First-principles data

## epsilon-Co3N, -0.75% biaxial strain in the (11-20) plane
MS1 results
calculated band gap: 0.00 eV

## Mg2SiO4 (I-42d)
M06-SX results
calculated band gap: 6.80 eV
measured: Mg2SiO4 (Pnma): optical gap = 8.4 eV (optical absorption and reflectivity)

## tetragonal AgAl3P2Te2 (P-4m2)
DFT (LDA) results
calculated band gap: 0.51 eV

## monoclinic Hf3S4Te2 (C2/m), +1% biaxial strain in the (100) plane
r²SCAN+D3(BJ) results
calculated band gap: 0.00 eV

## cubic Ti6Al2N (Fm-3m)
hybrid DFT (HSE06) results
calculated band gap: 0.00 eV

## tetragonal HfZr2SiO8 (I-42m), at 10 GPa
hybrid DFT (HSE06) results
calculated band gap: 5.85 eV

## beta-cristobalite SiO2 (I-42d), +2% uniaxial strain along [110]
optB88-vdW results
calculated band gap: 6.16 eV
measured: unstrained SiO2 (phase not stated): band gap = 9.0 eV (indirect)

## K2HfH6 (P-62m)
BLYP results
calculated band gap: 3.94 eV

## monoclinic Mg2CdI6 (C2/m)
rVV10 results
calculated band gap: 2.17 eV

## tetragonal ordered Sr0.5Ca0.5ZnCl4 (I-4)
DSH results
calculated band gap: 7.63 eV

## monoclinic Nb5Ga (P2/m), +0.75% uniaxial strain along [100]
hybrid DFT (HSE06) results
calculated band gap: 0.00 eV

## trigonal HgPbS (P3m1)
DFT (r2SCAN) results
remark: doubtful: it relaxed to a cell whose proportions differ from the given one's by over 8%
calculated band gap: 0.71 eV